First-principles data

(011) BiAsO3 surface (No. 19)
functional: DFT-r2SCAN
ionization energy: 5.7 eV

(010) CsTaP2 surface (No. 15)
functional: DFT-r2SCAN
ionization energy: 3.6 eV

(20-1) GaS surface (No. 12)
functional: DFT-r2SCAN
ionization energy: 6.1 eV
measured: GaS (P63/mmc): ionisation energy = 6.5 eV (ultraviolet photoemission in ultrahigh vacuum)

(001) KBa3ZnTa3N8 surface (No. 14)
functional: DFT-r2SCAN
ionization energy: 2.8 eV